First-principles data

Formula; Symmetry; Case; Theory; Result; experiment
orthorhombic BaBr2; #57; -; r2SCAN+rVV10; enthalpy of formation -2.51 eV/atom; BaBr2 (Pnma): formation enthalpy -757.2 kJ/mol (quoted from a thermochemical compilation)
Rb4Zr3Se14; C2/c; -; r2SCAN+rVV10; "density ρ 4.39 g/cm3; energy relative to competing phases 17 meV per atom; cohesion energy 4.00 eV/atom"; -
orthorhombic GaPH2I2; #20; -; DFT (r2SCAN); magnetization M 0.00 μB/atom; -
K2Au; I4/mcm; -; DFT (r2SCAN); magnetization M 0.00 μB/atom; -
Ir2HgTe; P-6m2; element: Te; PET-OMAD, harmonic (on a structure that the potential relaxed and DFT didn't); "frequency of the softest zone-centre optic mode with a machine-learning interatomic potential (negative when imaginary) 102 1/cm; highest zone-centre mode wavenumber from an ML force field neglecting LO/TO splitting 166 1/cm; lowest vibrational wavenumber among modes that double the unit cell (machine-learned force field, negative when imaginary) 38 1/cm; most negative phonon frequency (MLIP, 0 if no imaginary modes) 0 1/cm; phonon ω_max (MLIP) 203 1/cm; average vibrational frequency calculated with a machine-learned force field 118 1/cm"; -
monoclinic Cd3B2O6; #12; -; DFT (r2SCAN); "mh* along the heaviest direction 11.69 m_e; energy separation between the highest and second-highest valence bands at the VBM k-point 0.49 eV; minimum interband spacing to the next-higher band over near-edge electron states 3.36 eV; smallest energy separation to the next band among states near the valence band maximum 0.37 eV"; -
monoclinic Cd2Cl3; #12; -; r2SCAN+rVV10; magnetization M 0.00 μB/atom; -
monoclinic AuAgNa2F4; #10; -; DFT (r2SCAN); total (electronic + ionic) dielectric constant used for polaron modeling 5.4; -